- thortveitite-type indium pyrosilicate, start: r²SCAN: GW (G0W0@r2SCAN) calculated band gap 5.71 eV
- Nb₂CS MAX phase: r2SCAN, for the best-conducting or the mean polarisation (remark: above a zero of ε1 at 2.81 eV that is too damped to count) lowest plasmon energy for the most conductive or the average polarisation 22.68 eV
- LiTaO₂ (P6₃/mmc): r2SCAN+D4 calculated band gap 2.13 eV
- orthorhombic barium silicide (Pnma), temperature: 300, carriers: electrons, doping: 19: r²SCAN thermoelectric power factor (PF) anisotropy ratio, best/worst axis, with electron doping optimised for the best axis (AMSET, T = 300 K) 5.2, peak dimensionless figure of merit for electron carriers at 300 K with an assumed phonon thermal conductivity κph 0.30, deformation potential Ξ of the conduction band 2.6 eV, ε_inf specified in the AMSET settings 10.3, zero-frequency dielectric constant ε(0) given to AMSET 17.3
- Hg3ZnSe4 (I-42m), (101) surface: r2SCAN+rVV10 surface energy σ 0.41 J m⁻²
- Mg₂InN (P6₃/mmc), temperature: 300, mass of: In, mass: 24.3: Boltzmann equation in the hybrid HSE06, with In's mass set to 24.3 (remark: without scattering by electrons; metallic, and in good metals electrons carry most of the heat; the lattice part leaves out scattering by electrons, so may be too high) direction-averaged lattice thermal conductivity κ_lat at 300 K from the HSE06 phonon BTE with one element's atomic mass altered 7.10 W m-1 K-1, largest principal value of the HSE06 BTE lattice thermal conductivity tensor at 300 K after mass substitution on one element 9.50 W m-1 K-1, smallest principal value of the HSE06 BTE lattice thermal conductivity tensor at 300 K with the mass of one element artificially altered 2.31 W m-1 K-1, lattice thermal conductivity anisotropy ratio κ_max/κ_min at 300 K (BTE, HSE06, one element's mass changed) 4.12, average isotopically pure lattice thermal conductivity at 300 K (BTE, HSE06, atomic mass of one element changed) 7.32 W m-1 K-1, κL along a at 300 K (HSE06 BTE, one element's mass changed) 9.50 W m-1 K-1
- CaPt3Ge (P4/nmm): r2SCAN+rVV10 a-axis plasma frequency 2.61 eV, plasma frequency along the b axis 2.61 eV, unscreened plasma frequency along c 3.93 eV, max. eigenvalue of the ωp tensor 3.93 eV
- CaBi₂Se₄ (R3̄m): r2SCAN+rVV10 shear elastic modulus 22 GPa, Young modulus 56 GPa
- TlEr₃Te₂ (C2/m): HSE (remark: 4f levels left out) calculated band gap 0.00 eV
- Cr3GaN (P-4m2), compare: elements: GGA-PBEsol PBEsol equilibrium volume 10.77 Å³ per atom, PBEsol formation energy -0.352 eV per atom, largest magnetic moment on any atom in GGA-PBEsol 0.00 Bohr magnetons
- Hf₅NiSb₃ (P6₃/mcm): r²SCAN D_calc 12.17 g cm⁻³, energy above the lowest-energy combination of other phases 11 meV atom⁻¹, energy of cohesion 5.48 eV per atom, density of states at the Fermi energy 0.60 per eV per atom
- beta-Y2Si2O7 (C2/m): HSE κL along a at 300 K (HSE06, BTE) 11.56 W m-1 K-1, lattice thermal conductivity κb at 300 K from HSE06 BTE calculations 7.30 W m-1 K-1, HSE06 κph(300 K) along the crystallographic c axis from the Peierls–Boltzmann equation 9.38 W m-1 K-1, phonon mean free path at 50% cumulative lattice thermal conductivity at 300 K (BTE, HSE06) 47.1 nm, isotropic average of κl at 300 K in the absence of isotopic disorder (HSE06 Boltzmann transport calculation) 9.43 W m-1 K-1, HSE06-BTE ratio of four-phonon to total scattering for heat-conducting modes at T = 300 K 13.7 %; vs experiment: thermal conductivity 6.3 W/(m K) (polycrystal, 295 K, steady-state thermoreflectance)
- Sc₃MoN₄ (P1̄): HSE calculated smallest direct band-gap energy Eg,dir 0.53 eV, calculated electronic band gap Eg with SOC included 0.27 eV
- Ba₂Zr₃S₈ (C2/m): r²SCAN mean atomic volume 27.8 Å³ per atom
- InGeTe₃ (P3̄1m): r²SCAN mean atomic volume 33.5 Å³ per atom
- stillwellite-type barium borophosphate: PBE0 εs 8.0